{"formula": "Li₂TaNbO₆", "sg": "No. 12", "xc": "DFT (PBEsol)", "calculated VBM–CBM gap [eV]": 3.7}
{"formula": "BaPbSn₂O₆", "sg": "No. 123", "xc": "PBE0@PBE", "calculated VBM–CBM gap [eV]": 3.1}
{"formula": "Ge₂Bi₂Te₅", "sg": "No. 8", "case": "-0.8% (001) biaxial strain", "xc": "HSE06@PBE", "remark": "doubtful: the k-points may have missed a band edge, or a crossing of bands", "calculated VBM–CBM gap [eV]": 0.4}
{"formula": "Ti₂N₂ClBr", "sg": "No. 25", "case": "+1.5% (001) biaxial strain", "xc": "GW (G₀W₀@PBEsol)", "calculated VBM–CBM gap [eV]": 1.5}
{"formula": "WSSe", "sg": "No. 164", "case": "uniaxial [11̄00] strain of -1.2%", "xc": "PBE0", "calculated VBM–CBM gap [eV]": 1.9, "experiment": "WSSe (P3m1): optical gap 1.89 eV (film, 1 layer, 4 K, reflectance contrast and photoluminescence)"}
{"formula": "cubic BAs", "sg": "No. 216", "xc": "HSE03", "calculated VBM–CBM gap [eV]": 1.7, "experiment": "band gap 1.82 eV (zincblende)"}
{"formula": "TiC2O6", "sg": "C222", "xc": "PBE0", "calculated VBM–CBM gap [eV]": 5.0}
{"formula": "Pb₂HfTiO₆", "sg": "No. 107", "case": "ε_biax = +2% in the (100) plane, all other strains zero", "xc": "RPBE", "calculated VBM–CBM gap [eV]": 2.3}
{"formula": "ordered Sr₀.₅Ca₀.₅O", "sg": "No. 123", "xc": "GW (G₀W₀@PBE)", "calculated VBM–CBM gap [eV]": 5.4}
{"formula": "CdHgSeTe", "sg": "No. 25", "xc": "PBE+D3(BJ)", "calculated VBM–CBM gap [eV]": 0.0}
{"formula": "SnSSe", "sg": "No. 164", "xc": "HSE06 hybrid DFT", "calculated VBM–CBM gap [eV]": 0.0, "experiment": "SnSSe (alloy, P-3m1): band gap 1.59 eV (nanostructure, diffuse reflectance)"}
{"formula": "GeSi₂O₆", "sg": "No. 5", "case": "-2.4% (001) biaxial strain", "xc": "RPBE", "calculated VBM–CBM gap [eV]": 5.1}
{"formula": "double perovskite Ba₂YNbO₆", "case": "ε_biax = +1.5% in the (110) plane, all other strains zero", "xc": "DFT (PBEsol)", "calculated VBM–CBM gap [eV]": 2.8, "experiment": "unstrained Ba2YNbO6 (Fm-3m): band gap 3.8 eV (powder, diffuse reflectance)"}
{"formula": "BP", "sg": "No. 187", "case": "ε_biax = +2% in the (0001) plane, all other strains zero", "xc": "GFN1-xTB (tight binding)", "calculated VBM–CBM gap [eV]": 0.7, "experiment": "unstrained BP (F-43m): band gap 2.0 eV (298 K)"}
{"formula": "ordered Cd₀.₅Hg₀.₅Br₂", "sg": "No. 115", "xc": "HSE06@PBE", "calculated VBM–CBM gap [eV]": 2.8}
{"formula": "AuNiSn₂", "sg": "No. 156", "xc": "SCAN", "calculated VBM–CBM gap [eV]": 0.0}
{"formula": "ZrGeSiO₆", "sg": "No. 3", "case": "under 5 GPa", "xc": "HSE06@PBE", "calculated VBM–CBM gap [eV]": 6.5}
{"formula": "BiPSTe₂", "sg": "No. 160", "xc": "DFT-LDA", "remark": "doubtful: the gap is so narrow that the bands may be crossed or inverted", "calculated VBM–CBM gap [eV]": 0.1}
{"formula": "rock-salt YSb", "xc": "r2SCAN+SOC", "calculated VBM–CBM gap [eV]": 0.0}
{"formula": "Li₂TiWO₆", "sg": "No. 146", "xc": "HSEsol", "calculated VBM–CBM gap [eV]": 4.3}
{"formula": "Sn4Pb2Se3Te3", "sg": "P2/m", "case": "at 4 GPa", "xc": "r2SCAN meta-GGA", "calculated VBM–CBM gap [eV]": 0.0}
{"formula": "W₂Mo₂S₃Se₅", "sg": "No. 6", "xc": "HSE06 hybrid DFT", "calculated VBM–CBM gap [eV]": 1.3}
{"formula": "Pb8STe7", "sg": "Pmmm", "xc": "HSE06 hybrid DFT", "calculated VBM–CBM gap [eV]": 0.8}
{"formula": "c-ZrO₂", "xc": "HSE06@PBE", "calculated VBM–CBM gap [eV]": 5.4, "experiment": "band gap 5.8 eV (cubic fluorite, indirect)"}
{"formula": "W₂MoReS₈", "sg": "No. 25", "case": "uniaxial [100] strain of +1.5%", "xc": "GFN1-xTB (tight binding)", "remark": "doubtful: it relaxed to a cell whose proportions differ from the given one's by over 8%", "calculated VBM–CBM gap [eV]": 0.0}
{"formula": "TaWTe₄", "sg": "No. 187", "case": "-3% (0001) biaxial strain", "xc": "revPBE", "calculated VBM–CBM gap [eV]": 0.0}
{"formula": "GeSb₂Te₄", "case": "2D slab, uniaxial strain of +0.5% in the sheet plane, transverse to the shortest primitive vector", "xc": "LDA (VWN)", "calculated VBM–CBM gap [eV]": 0.2}
{"formula": "ordered Hf₀.₅Zr₀.₅O₂", "sg": "No. 7", "xc": "HSE06@PBE", "calculated VBM–CBM gap [eV]": 6.0}
{"formula": "cubic LaAlO₃", "case": "uniaxial [111] strain of +1.5%", "xc": "GW (G₀W₀@PBE)", "calculated VBM–CBM gap [eV]": 4.7, "experiment": "unstrained LaAlO3 (perovskite, R-3c): band gap 5.6 eV"}
{"formula": "GaSb", "xc": "B3LYP", "calculated VBM–CBM gap [eV]": 1.0, "experiment": "band gap 0.7 eV (sphalerite)"}
{"formula": "Li₃Ag₅O₄", "sg": "No. 12", "xc": "DFT (PBEsol)", "calculated VBM–CBM gap [eV]": 0.8}
{"formula": "RuNiAl₂", "sg": "No. 123", "case": "ε_biax = +3% in the (001) plane, all other strains zero", "xc": "DFT (PBEsol)", "calculated VBM–CBM gap [eV]": 0.0}